{"formula": "Co₃NiSi₈", "sg": "Cmmm", "case": "at 15 GPa", "xc": "GFN1-xTB (tight binding)", "volume [Å³ per atom]": 12.8}
{"formula": "Pb₂C", "sg": "Imma", "xc": "DFT (PBE)", "volume [Å³ per atom]": 25.5}
{"formula": "columbite TiO₂", "case": "-2% uniaxial strain along [010]", "xc": "SevenNet-0 (machine-learned potential)", "volume [Å³ per atom]": 10.4, "measured": "unstrained TiO2 (P42/mnm): volume 10.40 Å³/atom (diffraction)"}
{"formula": "Sn₆O", "sg": "P3̄1m", "xc": "WC", "volume [Å³ per atom]": 24.3}
{"formula": "MgSnTa₂O₈", "sg": "Amm2", "case": "-1% biaxial strain in the (010) plane", "xc": "DFT (PBE)", "volume [Å³ per atom]": 13.9}
{"formula": "Au", "sg": "Fm-3m", "xc": "PET-OMAD-S (machine-learned potential)", "volume [Å³ per atom]": 16.9, "measured": "volume 16.88 Å³/atom (293 K, diffraction)"}
{"formula": "IrNi₃Si₄", "sg": "Pm", "xc": "r2SCAN meta-GGA", "volume [Å³ per atom]": 12.6}
{"formula": "YNi4Ga8", "sg": "I4/mmm", "xc": "DFT (PBE)", "volume [Å³ per atom]": 14.7}
{"formula": "SiGe5N8", "sg": "Pm", "case": "+1.2% biaxial strain in the (001) plane", "xc": "DFT (PBEsol)", "volume [Å³ per atom]": 12.4}
{"formula": "AlGaN2", "sg": "P3m1", "xc": "r2SCAN meta-GGA", "volume [Å³ per atom]": 10.9}
{"formula": "cubic pyrochlore Y₂Ge₂O₇", "case": "+2.4% uniaxial strain along [111]", "xc": "PET-MAD-S 1.6 (machine-learned potential)", "volume [Å³ per atom]": 11.2, "measured": "unstrained Y2Ge2O7 (P43212): volume 13.01 Å³/atom (295 K, diffraction)"}
{"formula": "In₂PAs", "sg": "P4̄m2", "case": "+3% uniaxial strain along [001]", "xc": "r2SCAN meta-GGA", "volume [Å³ per atom]": 27.3}